DFT results

| crystal | space group | system | method | shear modulus [GPa] | Young's modulus [GPa] | experiment |
|---|---|---|---|---|---|---|
| In2GeS | I-42d | - | r2SCAN+rVV10 | 23 | 60 | - |
| Bi2GeTe4 | R-3m | - | r2SCAN+rVV10 | 22 | 54 | - |
| NaB3S5 | Pna21 | - | r2SCAN+rVV10 | 18 | 47 | - |
| Zr-Al compound Zr2Al3 | Fdd2 | - | r²SCAN | 76 | 186 | - |
| Na2BaSiS4 | I-42m | - | r²SCAN | 15 | 40 | - |
| bismuth copper oxide Bi2CuO4 | P4/ncc | - | r²SCAN | 28 | 73 | - |
| Mn-Co-Ga compound Mn9Co4Ga11 | C2/m | - | r²SCAN | 48 | 126 | - |
| monoclinic ZrO2 | - | - | r²SCAN | 92 | 236 | shear modulus = 96 GPa (monoclinic, polycrystal, 298 K), Young's modulus = 240 GPa (monoclinic, ceramic) |
| Fe13Rh3 | P4/mmm | - | r²SCAN | 85 | 223 | - |
| hafnium zirconium carbide HfZrC | Imma | - | GGA-PBEsol | 80 | 202 | - |
| YTiO3F | C2/m | - | r²SCAN | 43 | 111 | - |
| Ca2TiSiO6 | Fm-3m | - | r²SCAN | 139 | 343 | shear modulus = 109 GPa (ultrasonic interferometry) |
| La4SbSe3 | I4/mmm | - | r2SCAN+rVV10 | 36 | 92 | - |
| sodium tin oxide Na4SnO3 | Cc | - | r²SCAN | 24 | 60 | - |
| V-Zn compound V3Zn | Cmmm | - | GGA-PBEsol | 59 | 160 | - |
| diamond cubic Si | Fd-3m | - | r²SCAN | 69 | 166 | shear modulus = 66.6 GPa (isotropic aggregate from single-crystal elastic data), Young's modulus = 165 GPa |
| barium titanium oxide BaTi6O13 | P-1 | - | r2SCAN+U | 71 | 183 | - |
| sodium manganese sulfide Na2Mn2S3 | C2/c | - | r²SCAN | 19 | 49 | - |
| hafnium niobium carbide HfNb2C2 | Immm | - | r²SCAN | 138 | 341 | - |
| Fe-Pt compound Fe2Pt | I4/mmm | - | r²SCAN | 38 | 107 | - |
| RbOH | Cmc21 | - | r²SCAN | 13 | 33 | - |
| Cd2ZnTe2Se | P3m1 | - | r2SCAN+rVV10 | 16 | 44 | - |
| Y-In-Sn compound YIn2Sn | P4/mmm | - | r2SCAN+rVV10 | 24 | 63 | - |
| YPt5Ga2 | I4/mmm | - | r²SCAN | 63.4 | 171 | - |
| monoclinic double perovskite Sr2YNbO6 | - | - | r²SCAN | 78 | 198 | - |
| Fe-Zn compound Fe13Zn3 | Amm2 | - | r²SCAN | 53 | 143 | - |
| YAgHg2F8 | I-4m2 | - | r²SCAN | 20 | 56 | - |
| zinc indium aluminum sulfide ZnInAlS4 | I-4 | - | r²SCAN | 25 | 63 | - |
| NaBaBO3 | C2/m | - | r²SCAN | 30 | 78 | - |
| MgCr2B2 | I4/mmm | no spin | r²SCAN | 77 | 205 | - |
| scandium vanadium oxide ScV2O4 | I41/amd | - | r²SCAN | 48 | 134 | - |
| magnesium nickel manganese oxide Mg3Ni3MnO8 | R-3m | - | r2SCAN+U | 104 | 259 | - |